DFT results

Within DFT-HSE06, Cd5 S7 Sn2 (space group C2/m) (at 2 GPa) is found to have a theoretical E_g^dir of 1.299 eV.
Be2 S5 Se2 Zn5 (space group R3m) was studied in DFT-HSE06, where its theoretical E_g^dir equals 3.124 eV.
Al2 Mo1 (space group I4/mmm) was studied in PET-OMat-S (machine-learned potential) (remark: doubtful: the cell is unstable against strain in DFT), where its elastic stiffness coefficient c11 equals 117.7 GPa, its elastic stiffness coefficient c12 equals 219.1 GPa, its elastic stiffness coefficient c13 equals 99.99 GPa, its elastic stiffness coefficient c33 equals 224.4 GPa and its elastic stiffness coefficient c44 equals 90.93 GPa.
Within DFT-HSE06, LaCu3P2 (space group P-3m1) is found to have a DOS near E_F (about ±0.2 eV) of 0.036 states/eV per atom.
Within DFT-PBEsol, In1 O8 P2 Ta1 (space group C2/m) is found to have an atomic volume of 15.7 A^3/atom.
Cr1 N5 Ti4 (space group I4/mmm) was studied in MACE-MPA-0 (machine-learned potential), where its lowest zone-centre optic mode frequency (negative when imaginary) equals 114.0 1/cm.
Within DFT-HSE06, Li3PO4 (lithium orthophosphate) (space group P-43m) is found to have a theoretical energy gap of 7.49 eV. Measurements on Li3PO4 (Pnma) find an optical gap of 8.37 eV (single crystal, 78 K, optical absorption edge at K = 100 cm-1).
Mo2 Se6 Sn1 (space group Cm) (-0.8% (001) biaxial strain) was studied in r²SCAN+D3(BJ), where its a equals 12.85 angstrom, its lattice parameter b equals 3.394 angstrom, its c lattice constant equals 10.34 angstrom, its ρ equals 6.541 g/cm^3, its mean nearest-neighbour (NN) spacing equals 2.559 angstrom and its shortest Mo nearest-neighbour distance equals 2.492 angstrom.
Hg1 K1 Rb1 Sb1 (space group P6_3mc) was studied in PET-OMAD-S (machine-learned potential), where its lowest zone-centre optic mode frequency (negative when imaginary) equals 20.94 1/cm.
MgSn3PbSe5 (space group Cm) (+1% uniaxial strain along [001]) was studied in DFT-PBEsol, where its atomic volume equals 25.8 A^3/atom.
Within DFT-PBEsol, Ga3 Ir2 Mg2 (space group C2/m) is found to have a formation energy of -0.45 eV atom⁻¹.
Within HISS, Ni5Sn (space group R32) (no spin) is found to have a DOS near E_F (about ±0.4 eV) of 0.663 states/eV per atom and an energy with respect to the ferromagnetically initialized state of 390.5 meV per Ni atom.
Cu2 Fe3 Pt3 (space group Cmmm) was studied in TM, where its total magnetic moment per atom equals 1.28 μB/atom.
wurtzite-stannite MgCu2SiSe4 (+1% uniaxial deformation along [010], cell otherwise fixed) was studied in DFT-r2SCAN, where its conduction-band effective mass equals 0.17 m_e.
Within DFT-r2SCAN, Ag1 Cu4 Ir3 (space group Cm) (-1% (001) biaxial strain) is found to have a DOS near E_F (about ±0.2 eV) of 1.006 states/eV per atom, an E_strain of 2.393 meV/atom and a mean in-plane stress (negative in compression) of -2.987 GPa.
CH3Cl (space group Cmc21) was studied in HSE06+D3, where its theoretical energy gap equals 7.21 eV.
Within SevenNet-l3i5+D3(BJ) (machine-learned potential), F3 K3 O3 Te1 (space group R3) (-1.5% (0001) biaxial strain) is found to have an atomic volume of 17.1 A^3/atom.
Au1 Ca1 F5 (space group P-1) was studied in SevenNet-0 (machine-learned potential), where its atomic volume equals 18.9 A^3/atom.
ordered K0.5Rb0.5UO3 (space group Fm-3m) (+3% uniaxial deformation along [111], cell otherwise fixed) was studied in LDA+U, where its total magnetic moment per atom equals 0.20 μB/atom.
ordered CuVSe1.5S1.5 (space group Pm) was studied in rev-vdW-DF2, where its atomic volume equals 17.9 A^3/atom.
Co1 Pt4 (space group I4/mmm) was studied in EAM (force field), where its Hill-averaged shear modulus G_H equals 69.31 GPa, its Hill-averaged Young's modulus equals 191.4 GPa, its elastic stiffness coefficient c11 equals 382.4 GPa, its elastic stiffness coefficient c12 equals 207.1 GPa, its elastic stiffness coefficient c13 equals 234.8 GPa and its elastic stiffness coefficient c33 equals 297.1 GPa.
Within rVV10, Pt1 S8 Sn1 V2 (space group P2/m) is found to have a DOS near E_F (about ±0.4 eV) of 0.535 states/eV per atom, a spin polarization near the Fermi level of 57.44 %, a Hill-averaged shear modulus G_H of 24.45 GPa, a Hill-averaged Young's modulus of 62.35 GPa, a max. atomic spin moment m_s of 1.121 Bohr magnetons and a ν_H of 0.275.
Al1 Co1 Cu1 (space group I4mm) was studied in DFT-PBEsol, where its elastic stiffness coefficient c13 equals 151.6 GPa, its elastic stiffness coefficient c33 equals 205.7 GPa, its elastic stiffness coefficient c44 equals 131.5 GPa, its ν_H equals 0.300, its aggregate compressional wave velocity V_P equals 6.262 km/s and its polycrystalline shear wave velocity equals 3.350 km/s.
Ag3 Al2 Sr1 (space group P6/mmm) (+3% uniaxial deformation along [0001]) was studied in MACE-MPA-0 (machine-learned potential), where its E_strain equals 4.094 meV/atom and its longitudinal stress in uniaxial tension (+) or compression (−) equals 2.064 GPa.